Simulation summary

MACE-MPA-0 (machine-learned potential) gives ordered Ge₀.₂₅Si₀.₇₅ (Cm) (+1% axial strain in the [001] direction) an energy relative to the unstrained cell of 0.625 meV/atom and a uniaxial stress, positive in tension of 0.904 GPa.
DFT (PBE) gives MgGe2ZnO4 (P3m1) a hole mass (harmonic mean over directions) of 3.436 m_e.
Experimentally, BaSe2 (C2/c) has a volume of 33.10 Å³/atom (diffraction). DFT (PBEsol) predicts that barium diselenide (I4/mmm) (remark: doubtful: it relaxed to a cell whose proportions differ from the given one's by over 8%) has a volume of 32.0 Å³/atom.
As measured, BaZrO3 (Pm-3m) has a smallest direct gap of 4.89 eV (cubic perovskite, UV-visible transmittance). GW (G₀W₀@PBE) predicts that cubic barium zirconate (Pm3̄m) has a calculated smallest direct gap of 4.849 eV.
vdW-DF-cx gives Ag₅CdSn₂ (Pmm2) (-1% axial strain in the [100] direction) a volume of 18.9 Å³/atom.
DFT (PBEsol) gives ZnReS₄ (P2/m) (at 6 GPa) a longest distance from Re to its first shell of neighbours of 2.339 Å and a change in volume of -4.494 %.
DFT (PBEsol) gives Ba₂TiSnO₆ (Amm2) (+0.8% axial strain in the [100] direction) a lattice constant a of 8.107 Å, a lattice constant b of 5.756 Å, a lattice constant c of 5.777 Å, a density of 6.619 g/cm³, a mean distance to the nearest neighbour of 2.123 Å and a shortest distance from Sn to its first shell of neighbours of 2.036 Å.
PET-OMAD-S (machine-learned potential) gives Cd₆MgSeTe₆ (Cm) an energy of formation of -0.46 eV/atom.